According to DFT (r2SCAN), AlSrLiF6 (LiSAF) has a volume of 12.7 Å³ per atom.
At the PBE0 level, sphalerite-type CuF shows a volume of 14.4 Å³ per atom.
According to vdW-DF3-opt2, ErSi (Cmcm) has a volume of 20.6 Å³ per atom. Measurements on it find a volume of 20.49 Å³/atom (diffraction).
According to optB88-vdW, Cr5Ge3 (I4/mcm) has a volume of 12.9 Å³ per atom.
According to r2SCAN+D3, EuPd2Si2 (I4/mmm) has a volume of 17.4 Å³ per atom.
According to vdW-DF3-opt2, BiRbGeS4 (P21/c) has a volume of 26.8 Å³ per atom. As measured, BiRbGeS4 (P21/c) has a volume of 27.41 Å³/atom (153 K, diffraction).
According to B3LYP, NiPS3 (C2/m) (remark: it relaxed far from the starting structure) has a volume of 34.4 Å³ per atom.
At the rVV10 level, antifluorite Be2B (Fm-3m) shows a volume of 7.9 Å³ per atom. Experimentally, it has a volume of 8.49 Å³/atom (diffraction).